Calculated properties

In experiments on Sc2Si2O7 (C2/m) at ambient pressure, the volume is 11.47 Å³/atom (diffraction). With PET-MAD-S 1.6 (machine-learned potential), we obtain for thortveitite (Sc2Si2O7) in C2/m (at 10 GPa) a mean atomic volume of 10.9 Å3/atom.